Computed values

Within M06-SX, CuHgInTe3 in #8 is found to have a theoretical band gap of 0.72 eV. Ni8N in #225 (NSP calculation) was studied in DFT (PBEsol), where its lattice constant a equals 7.113 Å, its density equals 8.925 g/cm³ and its mean distance to the nearest neighbour equals 1.982 Å. When Ni8N (Fm-3m) is measured, a = 7.25 Å (film, electron diffraction). Within DFT (r2SCAN), Ba2GaTe4 in #11 is found to have a density of states within about 0.4 eV of the Fermi level of 0.081 states/eV per atom. Within DFT (PBEsol), KCdFBrCl in #6 (Pm-ordered, unlike-pair fraction 57%) is found to have a volume of 26.7 Å³ per atom. Within PBEsol+DMFT, Mn2Co4AlGe in #166 is found to have a largest lasting moment of a d shell in the paramagnet of 3.343 μB and a largest instantaneous moment of a d shell of 3.538 μB. SrMnIn3 in #221 (+1% strain applied along the [001] axis) was studied in DFT (r2SCAN), where its largest spin moment on one atom equals 3.220 μB, its energy relative to the unstrained cell equals 1.027 meV/atom and its uniaxial stress, positive in tension equals 1.192 GPa. Within MACE-MPA-0 (machine-learned potential), WMo2CrC4 in #8 is found to have a transverse speed of sound in a polycrystal of 4.103 km/s and an elastic Debye temperature of 635.2 K. 4Hc-TaSe2 was studied in rev-vdW-DF2, where its density of states within about 0.4 eV of the Fermi level equals 0.678 states/eV per atom. Within DFT (r2SCAN), NiPtAg4Cu10 in #6 (+1.5% strain applied along the [001] axis) is found to have a volume of 13.3 Å³ per atom. Within DFT (r2SCAN), Mn3Pd2Ni in #74 is found to have a density of states within about 0.4 eV of the Fermi level of 0.373 states/eV per atom, a spin polarisation near the Fermi level of -24.74 % and a largest spin moment on one atom of 4.141 μB. Fe4IrCoSi2 in #115 was studied in hybrid DFT (HSE06), where its energy of formation equals -0.38 eV per atom. Ru2CoAl in #123 was studied in DFT (PBEsol), where its energy of formation equals -0.16 eV per atom. GaIn4AsP4 in R3m was studied in PET-OMat-S (machine-learned potential), where its energy of formation equals -0.25 eV per atom. Within DFT (r2SCAN), ordered Cd0.2Mg0.8Se0.6Te0.4 in #8 is found to have an energy of formation of -1.18 eV per atom. Within SOGGA, CSe2 in #136 (pressurized to 2 GPa) (remark: doubtful) is found to have a hole mass (harmonic mean over directions) of 0.624 m_e. Within HSE06+BSE, Cd2PbSe2Te in #156 (lattice fixed to that of Cd2HgSe2Te) is found to have a median energy of the optical transitions of 3.859 eV.